SmPO4 (P21/c): theory against experiment

Young's modulus. Calculations give 168 GPa with r2SCAN. Measurements give 160 GPa (polycrystal).

Lattice thermal conductivity at 300 K. Calculations give 3.5 W/(m K) with r2SCAN. In the lab it is 2.87 W/(m K) (thermal conductivity, polycrystal, 298 K, from thermal diffusivity) and 3.9 W/(m K) (thermal conductivity, polycrystal, 323 K).

Bulk modulus. Calculations give 132 GPa with r2SCAN. Measurements give 127 GPa (polycrystal).